When MgZn2O3 [I-4m2] (+1.2% biaxial strain in the (001) plane) is calculated with PBEsol (remark: without LO-TO splitting), the top zone-centre optical mode is 564 cm^-1.
When MgNiZn [No. 74] (at 3 GPa) is calculated with LDA, the N(E) within ~0.2 eV of EF is 0.417 states/eV per atom.
We ran MACE-MPA-0 (machine-learned potential) on In3GaTe4 [No. 97] (+3% biaxial strain in the (001) plane, other dimensions held) and found that its strain energy is 8.648 meV/atom and its mean biaxial stress (tension positive) is 1.325 GPa.
We ran PBE+U on Cd3Cr2O7 [No. 63] and found that its max. atomic spin moment ms is 2.170 Bohr magnetons.
We ran MACE-MPA-0 (machine-learned potential) on Cd5S4Se [No. 160] (at 6 GPa) and found that its atomic volume is 24.5 Å^3/atom.
When rocksalt RbI (at 0.5 GPa) is calculated with RPBE, the atomic volume is 54.6 Å^3/atom. As measured, RbI (Fm-3m) at ambient pressure has a volume of 49.47 Å³/atom (diffraction).
We ran LDA on Cr3SnO8 [No. 12] (+2.25% biaxial strain in the (001) plane, other dimensions held) and found that its average nearest-neighbor distance is 1.913 angstrom, its shortest bond length from Cr to its first coordination sphere is 1.889 angstrom and its distance from Cr to its farthest first-shell neighbor is 1.963 angstrom.
When Li3In [No. 225] (on the lattice of Li3Hg) is calculated with PBEsol, the bulk modulus B is 33 GPa.
When MoTe2 [P21/m] (+3% biaxial strain in the (001) plane) is calculated with LDA, the N(E) within ~0.4 eV of EF is 0.398 states/eV per atom, the strain energy is 20.45 meV/atom and the mean biaxial stress (tension positive) is 4.316 GPa.
When InP (+2% biaxial strain in the (001) plane, other dimensions held) is calculated with PET-OMat-S+D3(BJ) (machine-learned potential) (remark: without LO-TO splitting), the top zone-centre optical mode is 282 cm^-1. Experimentally, unstrained InP (zinc blende, F-43m) has a highest zone-centre phonon of 305 cm⁻¹ (single crystal, 300 K, Raman scattering).
When In2GaP3 [No. 44] is calculated with PET-OMAD-S (machine-learned potential), the lowest optical phonon frequency at Γ (imaginary shown as negative) is 64.37 cm^-1.
We ran r²SCAN on LiAlCo4Se8 [No. 216] and found that its electron band mass is 0.34 mₑ.